Calculated properties

r²SCAN gives Ca2Ag8ZnHg (P-6m2) (on the lattice of Sr2Ag8ZnHg) a near-Fermi-level density of states (DOS, window half-width ≈ 0.4 eV) of 0.358 states/eV per atom.
r²SCAN predicts that wurtzite BAs has a V/N of 13.7 Å³ per atom. When BAs (F-43m) is measured, the volume is 13.63 Å³/atom (diffraction).
SG4 predicts that cubic perovskite BaMoO3 (Pm-3m) (-1% uniaxial strain along [111]) (remark: without LO-TO splitting) has a maximum zone-center phonon frequency (no LO-TO splitting) of 568 cm-1.
SevenNet-0 (machine-learned potential) gives Y₃RuAu₂ (P4/mmm, #123) a shear modulus (VRH average) of 22.35 GPa, a Hill-averaged Young's modulus of 62.38 GPa, a second-order elastic constant C11 of 131.7 GPa, a second-order elastic constant C12 of 84.22 GPa, a second-order elastic constant C13 of 84.46 GPa and a second-order elastic constant C33 of 127.7 GPa.
r2SCAN+D3(BJ)-ATM predicts that Sc₂MgO₄ (R3m, #160) has a static εr of 18.1.
r²SCAN gives Ga₃NSbAs (Cc, #9) a polycrystalline P-wave velocity of 5.009 km/s, a polycrystalline transverse sound velocity of 2.898 km/s and a Debye temperature from elastic constants of 352.9 K.
r²SCAN gives Ru₂GeZn (P4/mmm, #123) a (ρλ)_ab of 6.285 10⁻¹⁶ Ω m² and a ρλ product along [001] of 6.224 10⁻¹⁶ Ω m².
PBEsol gives La₄Ti₃O₁₂ (R-3, #148) a theoretical VBM–CBM gap of 2.99 eV. When it is measured, the band gap is 3.9 eV (powder, diffuse reflectance).